Computed values

[optB88-vdW] Ta5WMn4 (P4/mmm): density of states within about 0.2 eV of the Fermi level = 0.527 states/eV per atom
[AM05] Hf2NiSi2 (C2/m, monoclinic), (001) biaxial strain, ε = -2.4%: density of states within about 0.2 eV of the Fermi level = 0.504 states/eV per atom
[rSCAN] NaCl-type ScSe: density of states within about 0.2 eV of the Fermi level = 0.609 states/eV per atom, mean Fermi velocity = 6.602 10⁵ m/s
[AM05] anti-rutile Ti2N: density of states within about 0.2 eV of the Fermi level = 0.479 states/eV per atom
[WC] VCu2 (Immm, orthorhombic): density of states within about 0.2 eV of the Fermi level = 0.757 states/eV per atom, mean Fermi velocity = 2.573 10⁵ m/s
[WC] LaMnGe (P4/nmm, tetragonal), +2% uniaxial strain parallel to [001]: density of states within about 0.2 eV of the Fermi level = 0.774 states/eV per atom, spin polarisation near the Fermi level = -70.48 %, largest spin moment on one atom = 1.969 μB; vs expt.: unstrained LaMnGe (P4/nmm): ordered moment 3.58 μB (for Mn, 2 K, neutron powder diffraction)
[DFT (PBEsol)] Ir2AgZn5 (I4/mmm, tetragonal), +1% uniaxial strain parallel to [100]: density of states within about 0.2 eV of the Fermi level = 0.397 states/eV per atom, energy relative to the unstrained cell = 0.814 meV/atom, uniaxial stress, positive in tension = 1.725 GPa
[DFT-LDA] TiNb4Mo (F-43m, cubic): density of states within about 0.2 eV of the Fermi level = 1.121 states/eV per atom